First-principles data

## CoIrAl₆ (space group #187), (11-26) surface plane, without spin polarization
r²SCAN results
work function φ: 4.5 eV

## Y₂MgCS₂ (space group #164)
HSE results
mean atomic volume: 18 Å^3/atom

## MgCdS₂ (space group #115)
r²SCAN results
phononic thermal conductivity κph parallel to the crystallographic a axis at 300 K from the BTE at the r2SCAN level: 13.08 W/m-K
BTE-calculated b-direction phonon thermal conductivity κph at 300 K in r2SCAN: 13.08 W/m-K
c-axis κ_lat at 300 K from first-principles Boltzmann transport (r²SCAN): 9.74 W/m-K
phonon MFP at 50% of cumulative κL at 300 K from the Boltzmann transport equation with r2SCAN: 93.7 nm
isotropic average of the lattice thermal conductivity tensor at 300 K without isotopic disorder (phonon Boltzmann equation, r2SCAN meta-GGA): 12.32 W/m-K
4ph scattering rate Γ_4ph normalised by the total rate for heat-carrying modes at 300 K (BTE with r2SCAN force constants): 14.2 %

## KLiTe (space group #194)
HSE06+D3 results
magnetization M: 0.0 Bohr magnetons per atom

## In₂UN₄ (space group #227)
r²SCAN results
mean atomic volume: 14 Å^3/atom

## Ho2CuGe3 (space group P3m1)
r2SCAN, from the Fermi surface results
mean plasma frequency: 4.33 eV

## B₄O₃N₂ (space group #11)
r2SCAN+rVV10 results
mean atomic volume: 9 Å^3/atom

## Fe₂Pd (space group #227)
r²SCAN results
mean atomic volume: 13 Å^3/atom

## GeS (space group #63)
HSE results
calculated E_gap: 0.9 eV
experiment: GeS (Pnma): band gap 1.59 eV (single crystal, room-temperature absorption)

## NbTeI₃ (space group #13), (10-1) surface plane
r2SCAN+rVV10 results
surface formation energy: 0.2 J m-2

## Y₂Os₃Ge₅ (space group #15)
r²SCAN results
compression modulus: 154 GPa

## Ni2FeF6 (space group P42/mnm)
r2SCAN+U results
rigidity modulus: 40 GPa
Young's modulus: 109 GPa

## Y₃Zr₉Pt₉Au₃Sb₁₆ (space group #1)
r2SCAN with independent particles and HSE06's gap results
polarization anisotropy of the absorption onset: 0.04 eV
IPA optical dielectric constant: 24.04
theoretical maximum solar cell efficiency for a film 30 nm thick: 17.4 %
α at λ = 589 nm: 66.20 per μm

## Ti₃Fe₅ZnSn₃ (space group #156)
r2SCAN+rVV10 results
rigidity modulus: 68 GPa
Young's modulus: 175 GPa

## Ti₆Ru₆AsP₅ (space group #189), (11-23) surface plane
r2SCAN+rVV10 results
surface formation energy: 2.2 J m-2

## Cs₂RbGaOS₂ (space group #14)
r²SCAN results
high-frequency dielectric constant ε∞ (r2SCAN): 3.39

## Pd2B (space group Pnnm), spin-orbit: if heavy
isotropic Eliashberg theory in r2SCAN results
Tc (isotropic Migdal–Eliashberg): 0.0 K

## Lu₂Ge₂O₇ (space group #43)
r2SCANh results
remark: without LO-TO splitting
highest-frequency Γ mode without LO–TO splitting: 980 cm-1

## In₄AsP₃ (space group #38)
r2SCAN+rVV10 results
mean atomic volume: 26 Å^3/atom

## P4Se3 (space group R3m)
r2SCAN+rVV10 results
rigidity modulus: 8 GPa
Young's modulus: 19 GPa

## Cs₅Tl₃Ni₈Cr₁₂O₄₈ (space group #146)
r2SCAN+U results
formation enthalpy: -1.7 eV/atom

## NaZrSe₂ (space group #166)
r²SCAN results
lowest plasma energy Ep over electric-field directions: 1.19 eV
ratio of the second-largest to the largest principal plasma energy: 1
flat-surface absorptance averaged over the solar spectrum: 64 %
daylight transmittance at a film thickness of 200 nm: 8 %
plasmonic quality factor −ε1/ε2 at 555 nm: 0.00
optical reflectivity at a wavelength of 555 nm: 27 %

## Ce₂CdN₂Se₂ (space group #137)
Boltzmann equation in r2SCAN results
off-diagonal fraction κOD/κL at 300 K (BTE, r2SCAN): 2.34 %
ratio of κL in the most conductive direction to that in the least conductive at 300 K (Boltzmann transport, r²SCAN): 3.80
minimum over directions of the lattice thermal conductivity κl at 300 K from r2SCAN Boltzmann transport: 1.87 W/m-K
mean ratio of phonon line width to phonon frequency at 300 K (DFT-BTE, r2SCAN): 1.79 %
κl,avg (300 K, phonon BTE, r2SCAN): 5.36 W/m-K

## wurtzite-derived orthorhombic ZnSnN₂ (space group #33)
HSE results
calculated E_gap: 1.4 eV

## SrCaMg₄BiSb₃ (space group #156)
r²SCAN results
magnetization M: 0.0 Bohr magnetons per atom

## BiAl2SbP2TeS8 (space group P1)
r2SCAN+rVV10 results
magnetization M: 0.0 Bohr magnetons per atom

## InTaO₂F₄ (space group #14)
HSE results
magnetization M: 0.0 Bohr magnetons per atom

## MnTaTe (space group F-43m)
HSE06, on the structure from r2SCAN+rVV10, of the electrons alone, at long wavelengths results
Δn (HSE06): 0.000
HSE06 refractive index: 4.532

## NaCuSn₂Te₂Se (space group #186)
HSEsol results
calculated direct band gap: 1.39 eV
calculated band gap in the presence of spin-orbit coupling: 1.15 eV
D_calc: 5.82 g cm⁻³
energy relative to the most stable decomposition products: 28 meV atom⁻¹

## sederholmite (NiSe)
r²SCAN results
D_calc: 7.08 g cm⁻³
energy relative to the most stable decomposition products: -13 meV atom⁻¹
atomisation energy per atom: 3.94 eV/atom
experiment: density 7.2 g/cm³ (hexagonal, 298 K); NiSe (phase not stated): cohesive energy 728 kJ/mol (heats of formation)

## InGa₅S₈ (space group #9)
TASK results
excess of the minimum direct energy gap over Eg (DFT, TASK functional): 0.15 eV

## NaAsS₂ (space group #9)
r2SCAN, static, by perturbation theory results
powder average of the second-order non-linear coefficient d at zero frequency: 27.58 pm/V
static SHG d_max (parallel polarizations): 63.79 pm/V